Simulation summary

| Compound | Symmetry | Case | Method | Remark | Result | experiment |
|---|---|---|---|---|---|---|
| α-Sn | Fd-3m, no. 227 | - | DFT-LDA | doubtful | density of states within about 0.2 eV of the Fermi energy 0.053 states/eV per atom | - |
| Au | - | (001) biaxial strain, ε = +1% | r²SCAN | - | density of states within about 0.2 eV of the Fermi energy 0.270 states/eV per atom; avg. Fermi velocity v_F 14.29 10⁵ m/s; Drude ħω_p (rms average over x, y and z) 9.096 eV; intraband plasma energy for polarisation parallel to the basal plane 9.100 eV; Drude plasma frequency for light polarized along c 9.087 eV; directionally averaged resistivity–mean free path product 8.573 10⁻¹⁶ Ω m² | unstrained Au (Fm-3m): plasma energy 8.45 eV (Drude fit to optical data), plasma energy 8.9 eV (Drude fit with constant interband permittivity), plasma energy 9.01 eV (unscreened Drude value) |
| AlB2-type B2Lu | - | - | revPBE+D3(BJ) | - | density of states within about 0.2 eV of the Fermi energy 0.280 states/eV per atom; avg. Fermi velocity v_F 6.930 10⁵ m/s; VRH shear modulus G 194.0 GPa; Hill-averaged Young's modulus 433.4 GPa; elastic constant C11 464.2 GPa; elastic constant C12 41.90 GPa | - |
| Nb2TaW | Fm-3m, no. 225 | - | r²SCAN | - | density of states within about 0.2 eV of the Fermi energy 1.015 states/eV per atom; avg. Fermi velocity v_F 6.313 10⁵ m/s; VRH shear modulus G 55.52 GPa; Hill-averaged Young's modulus 153.3 GPa; elastic constant C11 316.7 GPa; elastic constant C12 162.9 GPa | - |
| NbRuSi | F-43m, no. 216 | - | r²SCAN | - | density of states within about 0.2 eV of the Fermi energy 1.198 states/eV per atom; avg. Fermi velocity v_F 3.233 10⁵ m/s | - |
| hcp Y | - | pressure: 1.5 GPa | PW91 | - | density of states within about 0.2 eV of the Fermi energy 1.960 states/eV per atom; avg. Fermi velocity v_F 2.620 10⁵ m/s | - |
| Ge2MoZr | R-3m, no. 166 | - | GGA-PBEsol | - | density of states within about 0.2 eV of the Fermi energy 0.665 states/eV per atom; avg. Fermi velocity v_F 3.126 10⁵ m/s; Drude ħω_p (rms average over x, y and z) 3.478 eV; intraband plasma energy for polarisation parallel to the basal plane 3.869 eV; Drude plasma frequency for light polarized along c 2.520 eV; directionally averaged resistivity–mean free path product 16.09 10⁻¹⁶ Ω m² | - |
| L12 HfRh3 | - | - | PBE+SOC | - | density of states within about 0.2 eV of the Fermi energy 0.908 states/eV per atom; avg. Fermi velocity v_F 4.134 10⁵ m/s | - |